Simulation summary

Crystal  Symmetry  System  Functional  Result  experiment
Rb4MgP2  R-3m, #166  -  SevenNet-0 (machine-learned potential)  formation energy -0.31 eV/atom  -
MgAgAs-type TiPtGe  -  +0.8% (001) biaxial strain  HSE06  computed band gap 1.59 eV  -
LaGaSe2  P21  +3% biaxial strain in the (001) plane, other dimensions held  HSE06  mean nearest-neighbour (NN) spacing 2.710 Å; shortest Ga–X distance (X in the first shell) 2.510 Å; maximum distance from Ga to its first-shell neighbors 3.469 Å  -
Ta5VSn6  C2/m, #12  -  WC  density of electronic states g(E) within roughly 0.4 eV on either side of the Fermi level 0.587 states/eV per atom  -
Y3PdZn2  P4/mmm, #123  -  HSE06  computed band gap 0.00 eV  -
OsAlO4  P21/c  -  HSE12s  total magnetic moment per atom 0.17 μB/atom  -
wurtzite boron monophosphide  -  -  GFN1-xTB (tight binding)  computed minimum direct band gap 2.622 eV  BP (F-43m): smallest direct gap = 4.25 eV (film, photo- and electroreflectance)
In5AlSb4As2  P3m1, #156  -  r2SCAN  formation energy -0.25 eV/atom  -